First-principles data

Crystal & Symmetry & System & Theory & Remark & Result & experimental value \\
\hline
tetragonal MoTa$_2$ & I4/mmm, tetragonal & - & r2SCAN+rVV10 & - & surface energy for the energetically favored orientation and termination 3.01 J/m2; work function Φ for the most stable facet and termination 4.95 eV & - \\
Ba3Mn2S6 & I4/mmm & - & r2SCAN & - & average volume per atom 26 Å^3/atom & - \\
orthorhombic CdHg$_2$Te$_2$Se & Cmc2$_1$, orthorhombic & - & r2SCAN+rVV10, harmonic & - & min. optical phonon freq. at Γ (DFT-r2SCAN, neg. if imag.) 17 cm^-1; frequency of the top phonon branch at Γ at the r2SCAN level, ignoring LO-TO splitting 186 cm^-1; minimum r2SCAN phonon frequency at cell-doubling zone-boundary points (negative if imaginary) 14 cm^-1; frequency of the leading phonon instability in r²SCAN (negative, 0 if no mode is unstable) 0 cm^-1; highest r2SCAN phonon frequency 186 cm^-1; average phonon frequency (r2SCAN) 95 cm^-1 & - \\
orthorhombic GaLaOS$_2$ & Pbcm, orthorhombic & - & r2SCAN+rVV10 & - & shear modulus 42 GPa; Young's modulus E 110 GPa & - \\
hexagonal Pt$_3$Sc$_3$Li$_2$ & P6$_3$/mcm, hexagonal & - & r2SCAN & - & density 8.54 g/cm3; signed distance to the hull of all other phases (positive above) 29 meV/atom; crystal binding energy relative to isolated atoms 5.01 eV per atom; Fermi-level density of states 0.52 per eV per atom & - \\
hexagonal Ni$_2$AsTe$_2$ & P6$_3$/mmc, hexagonal & - & rev-vdW-DF2 & - & magnetic moment per atom 0.0 Bohr magnetons per atom & - \\
Pb3SnTe4 & R-3m & neutral Te vacancy, Te-rich & r2SCAN+rVV10 & - & ΔE$_f$ 2.5 eV & - \\
monoclinic BiSb$_7$Te$_{12}$ & C2/m, monoclinic & - & r2SCAN+rVV10 & - & calculated VBM–CBM gap 0.3 eV & - \\
cubic OsMnTa$_2$ (110) & Fm$\bar{3}$m, cubic & - & r2SCAN & - & E$_{vac}$ − E$_F$ 4.6 eV & - \\
triclinic RuAu$_8$Cs$_8$I$_{15}$Br$_8$ & P1, triclinic & - & r2SCAN+rVV10 & - & shear modulus 7 GPa; Young's modulus E 18 GPa & - \\
tetragonal CdKP & P4/nmm, tetragonal & elements: metals & r2SCAN & - & lowest antisite pair formation energy 2.87 eV & - \\
ilmenite-type magnesium metastannate & R$\bar{3}$, rhombohedral & - & a hybrid's calculation of manganese's light (HSE06 ΔSCF on r2SCAN+U's structure, scaled to measurement) & - & Mn²⁺ photoluminescence (PL) energy 1.94 eV & - \\
tetragonal Bi$_4$Dy$_5$Te & I4/m, tetragonal & - & r2SCAN & - & formation enthalpy -1.2 eV per atom & - \\
zinc-blende SnGe (100) & - & - & RPBE & - & adsorption energy of CO calculated with the RPBE functional -0.40 eV; adsorption energy of COOH calculated with the RPBE functional -0.48 eV; E$_{ads}$(CO) − E$_{ads}$(COOH) (RPBE) 0.08 eV & - \\
tetragonal thallium indium diselenide & I4/mcm, tetragonal & - & r2SCAN+rVV10 & - & density 7.11 g/cm3; signed distance to the hull of all other phases (positive above) -41 meV/atom; crystal binding energy relative to isolated atoms 3.27 eV per atom & density = 7.18 g/cm³ (tetragonal, single crystal, 293 K) \\
α-scandium oxyhydroxide & - & - & r2SCAN+rVV10 & - & magnetic moment per atom 0.0 Bohr magnetons per atom & - \\
Ga7AlO12 & P-1 & interstitial Ag & the study of a defect (r2SCAN, against HSE06's band edges) & - & mid-gap defect formation energy in the most favourable chemical-potential limit 3.90 eV; interstitial E$_f$ at E$_F$ = E$_g$/2 (elemental chemical potential) 3.90 eV & - \\
trigonal LaNiTeO6 & #149 & - & r2SCAN & the magnetic order is undecided & magnetic moment per atom 0.1 Bohr magnetons per atom & - \\
rhombohedral Co$_3$Ta & R$\bar{3}$m, rhombohedral & - & r2SCAN & - & average volume per atom 12 Å^3/atom & volume = 12.21 Å³/atom (diffraction) \\
tetragonal LiRbS & P4/nmm, tetragonal & - & HSE06 & - & calculated smallest direct gap 4.03 eV & - \\
monoclinic In$_2$ZnGeN$_4$ & Pc, monoclinic & - & r2SCAN, averaged at 300 K, over all directions & - & direction-averaged hole mass 0.97 m_0 & - \\
In2Si2O7 & C2/m & interstitial H & derived from HSE06, and from the study of a defect (r2SCAN, against HSE06's band edges, with one trapped carrier's self-interaction removed), and from the study of a defect (r2SCAN, against HSE06's band edges) & - & H⁺ formation energy at the hydrogen donor level 2.23 eV & - \\
Eu3Bi2S4F4 & I4/mmm & - & r2SCAN+rVV10 & - & surface energy for the energetically favored orientation and termination 0.33 J/m2; work function Φ for the most stable facet and termination 3.15 eV & - \\
orthorhombic AuCa$_2$N & Cmcm, orthorhombic & - & r2SCAN+rVV10 & - & magnetic moment per atom 0.0 Bohr magnetons per atom & - \\
monoclinic Al$_2$GaN$_3$ & Cm, monoclinic & - & HSE06 & - & calculated smallest direct gap 4.71 eV; density 4.28 g/cm3; signed distance to the hull of all other phases (positive above) 6 meV/atom & Al2GaN3 (alloy, P63mc): band gap = 4.87 eV (film, optical transmittance and reflectance) \\
n = 3 Ruddlesden–Popper Ti$_3$Sr$_4$O$_{10}$ & - & $\mathrm{As_{i}}$ center & r2SCAN & - & As-induced change in net cell magnetic moment (one atom added) 1 Bohr magnetons & - \\
clinopyroxene CoSrGe$_2$O$_6$ & - & ion: Li, by: interstitial, directions: 1 & HSE06 (on a learned potential's structures, which DFT didn't relax again where its forces were small, with any size correction from that potential's own relaxations, and in HSE06's lattice) & - & E$_m$ (Li_i, lowest-barrier path, HSE06) 0.69 eV & - \\
Ti3MoIr & Cmcm & - & PBEsol & - & incompressibility 186 GPa & - \\
monoclinic Au$_5$Ba$_8$ & C2/m, monoclinic & - & r2SCAN & - & formation enthalpy -0.6 eV per atom & - \\
PbSb2Te4 & R-3m & - & the study of doping limits (r2SCAN+rVV10, against HSE06's band edges) & - & p-type doping limit relative to the valence band maximum -0.08 eV; n-type doping limit below the conduction band minimum 0.38 eV & - \\
HfTi2N3 & Immm & (103) surface & r2SCAN & on (103), with the saddle 0.57 eV below the gas & r2SCAN activation energy for H$_2$O dissociation from the gas phase 0.00 eV & - \\
monoclinic Ru$_2$Sm$_3$Ge$_4$ & C2/m, monoclinic & - & r2SCAN & 4f moments left out & magnetic moment per atom 0.0 Bohr magnetons per atom & - \\